Formula	Space group	Case	Method	Result	measured
Ag2HgSiS2Se2	C2	-	B3LYP+SOC	lowest zone-center optical phonon frequency (negative if imaginary) 30.11 cm⁻¹	-
anti-ReO3 Cu3N	-	-	DFT-HSE06	cell volume per atom 14 Å3/atom	volume = 13.87 Å³/atom (diffraction)
CoCu8	I4/mmm, #139	-	DFT-r2SCAN	calculated density 9.116 g/cc; average nearest-neighbor distance 2.524 Å; lattice constant a 7.575 Å; lattice constant c 3.602 Å; mean distance between the cobalt site and the 12 closest atoms 2.533 Å	-
InNbRu2	R-3m, #166	using the CrRu2In cell parameters	DFT (LDA)	near-Fermi-level density of states (DOS, window half-width ≈ 0.4 eV) 0.172 states/eV per atom	-
Hg2SnSiSb4	I-4	-	DFT (LDA)	shear modulus (VRH average) 22.98 GPa; aggregate Young's modulus Y (VRH) 59.94 GPa; C11 72.53 GPa; C12 40.49 GPa; C13 41.13 GPa; C33 69.22 GPa	-
CoMn	Pmma, #51	(001) in-plane biaxial strain of +1%	mBEEF	near-Fermi-level density of states (DOS, window half-width ≈ 0.2 eV) 0.805 states/eV per atom; average Fermi velocity 3.241 10⁵ m/s; elastic strain energy 3.428 meV atom⁻¹; mean biaxial stress (tension positive) 5.855 GPa	-
LuNaPoTe	R-3m, #166	superlattice with 2/2 periodicity	DFT-r2SCAN	cell volume per atom 32 Å3/atom	-
SrH2SnO2BrCl	Cm	-	MACE-MPA-0 (machine-learned potential)	shear modulus (VRH average) 9.09 GPa; aggregate Young's modulus Y (VRH) 24.30 GPa; Hill-averaged Poisson ratio 0.337; polycrystalline longitudinal elastic wave velocity v_l 3.084 km s⁻¹; shear sound speed (polycrystalline) 1.528 km s⁻¹; θ_D^el 191.5 K	-
NbNi8V3	Immm, #71	(001) in-plane biaxial strain of +1%	DFT-r2SCAN	longest Nb bond length in the first coordination shell 2.624 Å; strain perpendicular to the (001) plane -0.639 %	-
r-BN	R3m	+1% biaxial strain in the (0001) plane	GFN1-xTB (tight binding)	lowest zone-center optical phonon frequency (negative if imaginary) 645.1 cm⁻¹	-
AuHfZn2	Fm-3m, #225	-	rSCAN	near-Fermi-level density of states (DOS, window half-width ≈ 0.2 eV) 0.501 states/eV per atom; average Fermi velocity 4.733 10⁵ m/s	-
Co4Ni4As3P	I4mm	-	r2SCAN+rVV10	formation energy -0.2 eV/atom	-